Calculated properties

Q: What does PBE give for C14 ZrMn$_{2}$ (P6$_{3}$/mmc)?
A: The volume is 14.4 Å³ per atom.

Q: What does PBE give for TaMo$_{2}$B$_{6}$ (P6/mmm)?
A: The volume is 9.0 Å³ per atom.

Task: estimate the r2SCAN result for alpha-PbO2-type MgH$_{2}$.
Answer: density 1.47 g/cm³, energy above competing phases -263 meV/atom and cohesive energy 2.39 eV/atom
Experimentally, MgH2 (P42/mnm) has a cohesive energy of 2.27 eV per atom. Experimentally, MgH2 (rutile, P42/mnm) has a density of 1.419 g/cm³ (X-ray).

Task: estimate the PBE result for Ta$_{2}$W$_{2}$Ni (I4/mmm).
Answer: calculated band gap 0.00 eV

Task: estimate the PBEsol result for LaCuSnS$_{3}$ (P2$_{1}$/m).
Answer: magnetic moment 0.00 μB per atom

Task: estimate the vdW-DF3-opt2 result for AcOBr (P4/nmm).
Answer: volume 22.9 Å³ per atom
Measurements on it find a volume of 22.62 Å³/atom (diffraction).

Q: What does a Pourbaix diagram (r²SCAN+rVV10, with tabulated energies of ions and oxides) give for arsenopyrite-type RuSbTe (P2$_{1}$/c)?
A: The largest driving force to decompose in water at pH 13 from −0.7 to 0.7 V is 1.05 eV per atom.

Task: estimate the r2SCAN result for Rb$_{2}$KAu$_{7}$ (R3m).
Answer: formation energy -0.26 eV per atom

Q: What does r2SCAN give for RbCa(NH2)3 (C2/c)?
A: The density is 2.23 g/cm³, the energy above competing phases is -7 meV/atom and the cohesive energy is 3.42 eV/atom.

Q: What does r2SCAN give for Mn$_{3}$PbBi$_{2}$ (P6$_{3}$/mmc)?
A: The magnetic moment is 1.88 μB per atom.

Q: What does HSE06 give for MoSi$_{2}$O$_{5}$(AsO$_{4}$) (Ccc2)?
A: The calculated least direct gap is 3.02 eV and the density is 3.45 g/cm³.

Task: estimate the r²SCAN+rVV10 result for Sr$_{2}$NbMoO$_{6}$ (P6$_{3}$/mmc).
Answer: magnetic moment 0.00 μB per atom

Q: What does r²SCAN+U, with Eu²⁺ and U = 5 eV give for Eu(NH2)2 (I41/amd)?
A: The position of the lowest empty 4f level by r2SCAN+U is 11.9 eV and the position of the highest filled 4f level by r2SCAN+U is 1.5 eV.

Q: What does r²SCAN+U give for Cs$_{2}$CoSiO$_{4}$ (Cmc2$_{1}$)?
A: The magnetic moment is 0.00 μB per atom.

Q: What does r2SCAN give for BaIrH$_{7}$ (Imm2)?
A: The calculated band gap is 3.07 eV.

Task: estimate the r2SCAN result for Ca2Al2O5 (Pmc21).
Answer: volume 11.3 Å³ per atom

Q: What does r2SCAN give for La$_{2}$Pd$_{3}$Si$_{5}$ (Ibam)?
A: The density is 6.77 g/cm³, the energy above competing phases is -30 meV/atom, the cohesive energy is 5.22 eV/atom and the states at Fermi level is 0.26 per eV per atom.

Task: estimate the r2SCAN result for TlPtF$_{3}$ (Pm-3m).
Answer: formation energy -1.35 eV per atom

Q: What does r²SCAN+U give for Fe$_{2}$MoO$_{6}$ (P4$_{2}$/mnm)?
A: The density is 5.26 g/cm³ and the energy above competing phases is 43 meV/atom.

Q: What does vdW-DF-cx give for NbHSe$_{2}$ (P6$_{3}$/mmc)?
A: The exfoliation energy is 21.5 meV/Å².

Q: What does r2SCAN give for LiTiAl2 (I4/mmm)?
A: The largest atomic moment is 0.86 μB, the magnetisation is 0.00 T, the size of the spin polarisation at Fermi level is 0.0 % and the lead of parallel spins over the best other order is -39.2 meV per magnetic atom.

Task: estimate the r2SCAN result for CoO$_{2}$ (I4/m).
Answer: volume 10.3 Å³ per atom
In experiments on CoO2 (Cm), the volume is 10.12 Å³/atom (diffraction).

Q: What does r2SCAN give for defect chalcopyrite ZnAl$_{2}$Se$_{4}$?
A: The shear modulus is 28 GPa and the Young's modulus is 69 GPa.

Q: What does r²SCAN+U give for Cs2NiPdF6 (R3m)?
A: The magnetic moment is 0.20 μB per atom.